Simulation summary

According to N12, SnGe2C3Si2 (P1, No. 1) ((001) plane strained biaxially by +2.4%) has a volume of 14.3 Å³/atom. According to PBEsol, NiCo2 (Fd-3m) has a density of 8.884 g/cm³, a mean distance to the nearest neighbour of 2.399 Å, a lattice constant a of 6.415 Å and a mean distance from the Ni site to its 16 nearest neighbours of 2.689 Å. At the PBEsol level, Mn2IrAl2B2 (Cmmm) shows a density of 8.751 g/cm³, a mean distance to the nearest neighbour of 2.122 Å, a lattice constant a of 2.914 Å, a lattice constant b of 17.05 Å, a lattice constant c of 2.883 Å and a mean distance from the Ir site to its 8 nearest neighbours of 2.556 Å. At the r²SCAN level, Hf4MnFe3 (P4/mmm, No. 123) (at p = 8 GPa) shows a density of states within about 0.2 eV of the Fermi level of 0.392 states/eV per atom, a spin polarisation near the Fermi level of -42.27 % and a largest spin moment on one atom of 0.520 μB. According to PBEsol, TaIr2Al3 (P4/mmm, No. 123) has a formation energy of -0.71 eV/atom. At the r²SCAN level, Zn2LaBiO6 (R-3, No. 148) (sheared by +5.4% between the [11-20] and [1-100] axes) shows an electron effective mass of 0.49 m_e. At the r²SCAN level, Sc5Ge3 (P63/mcm, No. 193) ((0001) plane strained biaxially by -3%) shows a lattice constant a of 7.698 Å, a lattice constant c of 5.995 Å, a density of 4.779 g/cm³, a mean distance to the nearest neighbour of 2.696 Å, a shortest distance from Ge to its first shell of neighbours of 2.662 Å and a longest distance from Ge to its first shell of neighbours of 3.395 Å. Experiment gives unstrained Sc5Ge3 (hexagonal, P63/mcm) a = 7.94, c = 5.88 Å. According to PBEsol, GaAl6NAs6 (Cm) (-1.2% uniaxial strain along [100]) has a calculated band gap of 0.30 eV. At the PBEsol level, Au2CuSb (P4/mmm, No. 123) shows a density of states within about 0.2 eV of the Fermi level of 0.354 states/eV per atom and a mean Fermi velocity of 7.622 10⁵ m/s. According to MS1, CoNi4Al5 (P3m1, No. 156) (at p = 4 GPa) has a magnetic moment of 0.20 μB/atom. According to PBEsol, TiCrP8 (C2, No. 5) has a formation energy of -0.42 eV/atom. According to r²SCAN, La4GeAsTe2 (P2/m, No. 10) ((010) plane strained biaxially by -0.5%) has a density of states within about 0.2 eV of the Fermi level of 0.324 states/eV per atom, an energy relative to the unstrained cell of 0.577 meV/atom and a mean in-plane stress, positive in tension of -0.587 GPa. At the HSE06+D3 level, C5H6N2O4 (P-1) (+3% biaxial strain in the (010) plane, other dimensions held) shows a mean distance to the nearest neighbour of 1.106 Å, a shortest distance from O to its first shell of neighbours of 0.987 Å and a longest distance from O to its first shell of neighbours of 1.263 Å. At the r²SCAN level, La2Sc4As2S (Cm, No. 8) ((001) plane strained biaxially by -0.8%) shows a volume of 24.0 Å³/atom. According to PBEsol, PuCo2 (Fd-3m, No. 227) (remark: doubtful) has a volume of 13.8 Å³/atom. Measurements on it find a volume of 14.55 Å³/atom (diffraction). At the LDA level, CsCa2BiO5 (Immm) (remark: doubtful: it includes the strain energy of another functional's geometry) shows a formation energy of -2.09 eV/atom. At the r²SCAN level, V3IrRh (I4mm, No. 107) shows a volume of 13.6 Å³/atom. At the PET-OMat-S (machine-learned potential) level, Fe4Co3NiB4 (Amm2, No. 38) shows a lowest optical phonon at the zone centre (negative if imaginary) of 138.1 cm⁻¹. According to HSE06, Y3ScGa4O12 (Pm, No. 6) (at the lattice parameters of Y3ScAl4O12) has a mean distance to the nearest neighbour of 1.971 Å and a mean distance from the Ga site to its 6 nearest neighbours of 1.934 Å. At the MACE-MPA-0 (machine-learned potential) level, PbTa7O9 (P4/mmm) shows a bulk modulus of 201 GPa. According to SevenNet-0 (machine-learned potential), MgScNO (Pbcm, No. 57) (remark: without LO-TO splitting) has a highest zone-center phonon of 605 cm-1. At the PBEsol level, LuTaO4 (Cmc21, No. 36) shows a calculated band gap of 3.47 eV. At the PET-OMat-S (machine-learned potential) level, Fe3Sn (Pm-3n, No. 223) shows a volume of 14.0 Å³/atom. When Fe3Sn (P63/mmc) is measured, the volume is 13.98 Å³/atom (diffraction). At the PBEsol level, Sn2Te2Se (Cmc21, No. 36) (-2.25% strain along [100], no Poisson relaxation) shows a density of states within about 0.2 eV of the Fermi level of 0.471 states/eV per atom, an energy relative to the unstrained cell of 2.778 meV/atom and a uniaxial stress, positive in tension of -1.440 GPa.